Computed values

r2SCAN gives Nb2NiZn [P4/mmm] a position of the reflectivity dip of 540 nm and a R_min at the reflectivity dip of 51 %. Experiment gives Y2O3 (cubic, Ia-3) a bulk modulus of 150 GPa. r2SCAN predicts that hexagonal yttrium oxide [P-3m1, #164] has an incompressibility of 152 GPa. r2SCAN predicts that Pd6Ag5Sn [P2/m] has a real part of the dielectric constant at a wavelength of 633 nm of -8.4 and an imaginary relative permittivity (2nk) at 633 nm of 16. r²SCAN+rVV10 gives NaLaSe4 [P4/nbm, #125] a mean Bader basin volume V_Bader of Na of 9.8 Å^3, a mean Bader basin volume V_Bader of La of 21.2 Å^3 and a mean Bader basin volume V_Bader of Se of 30.7 Å^3. r2SCAN predicts that cubic sodium tetraselenophosphate [I-43m, #217] has a 3p orbital population per P atom (occupied states) of 3.0, a 4p orbital population per Se atom (occupied states) of 4.7 and an occupied Se 4p band centre relative to the VBM of -2.03 eV. r²SCAN+rVV10 gives Cs3PaCl7 [Cm, #8] an average partial charge on cesium by Bader partitioning of 0.88 e, an average partial charge on protactinium by Bader partitioning of 2.52 e and an average partial charge on chlorine by Bader partitioning of -0.74 e. When Eu3Bi2S4F4 (I4/mmm) is measured, the saturation moment per atom is 1.291 μB (polycrystal, saturation value of a Brillouin fit to M(H) at 5 K). r²SCAN+rVV10 predicts that Eu3Bi2S4F4 [I4/mmm, #139] has a magnetic moment of 1.57 μB/atom. HSE06 predicts that Pd2SnS3 [P-3m1, #164] has a largest sphere-integrated Pd moment magnitude of 0.87 μ_B. HSE06 gives AmTe2O5Br [I4/mmm, #139] a calculated lowest direct bandgap of 3.15 eV. r2SCAN predicts that SrCaAgZn [Amm2, #38] has a CIELAB lightness of 86, a CIE 1976 a* coordinate of -1, a yellowness (b*) of 7 and a chroma C* of 7. r2SCAN gives Pd3Au2Zn2 [R-3m, #166] an imaginary dielectric function ε2 (interband only) at 3 eV of 9.3 and an imaginary dielectric function ε2 (interband only) at 5 eV of 4.8. r2SCAN gives GeSi [P-6m2] an energy separation between the two highest valence bands of 0.00 eV. r²SCAN+rVV10 predicts that C8H8OS [P21/c, #14] has an energy separation between the two highest valence bands of 0.00 eV. r2SCAN predicts that Hf2CoAs2 [P63/mmc, #194] has a real part of the dielectric constant at a wavelength of 633 nm of 3.4 and an imaginary relative permittivity (2nk) at 633 nm of 26. r²SCAN+rVV10 gives Li2Pb2WO6 [P-3, #147] a me* of 0.67 m_e. r2SCAN gives FeNi2Pt9 [P4/mmm, #123] a dNN(Ni–Pt) of 2.70 angstrom, a dNN(Fe–Pt) of 2.73 angstrom and a closest Pt–Pt contact distance of 2.73 angstrom.